Calculations on BaZn$_2$Si$_2$O$_7$ (Cmcm) with DFT-PBEsol yield an atomic volume of 14.0 Å³ per atom. Measurements on BaZn2Si2O7 (Cmc21) find a volume of 13.93 Å³/atom (diffraction).
With DFT-HSE06, we obtain for Rb2CaMgBi2 (P-4m2) an atomic volume of 39.5 Å³ per atom.
Calculations on rock-salt mercury(II) oxide (at 4 GPa) with MS1 yield an atomic volume of 14.2 Å³ per atom. Experimentally, HgO (Imm2) at ambient pressure has a volume of 16.13 Å³/atom (diffraction).
Calculations on PdPt$_6$Au$_2$In$_3$ (P3m1) with DFT-PBEsol yield an atomic volume of 16.5 Å³ per atom.
With MS0, we obtain for TaTi$_3$C$_2$V$_2$ (Pmm2) an atomic volume of 14.2 Å³ per atom.
With DFT-r2SCAN, we obtain for B2 AgCd (+1.5% biaxial strain in the (001) plane) an atomic volume of 18.8 Å³ per atom. Experiment gives unstrained AgCd (Pm-3m) a volume of 18.46 Å³/atom (diffraction).
Calculations on Hf3Ti2S5Se5 (Cm) with r2SCAN+D3(BJ) yield an atomic volume of 22.7 Å³ per atom.
Calculations on Sr$_2$Rh$_4$NiP$_3$ (P-4m2) with DFT-PBEsol yield an atomic volume of 16.4 Å³ per atom.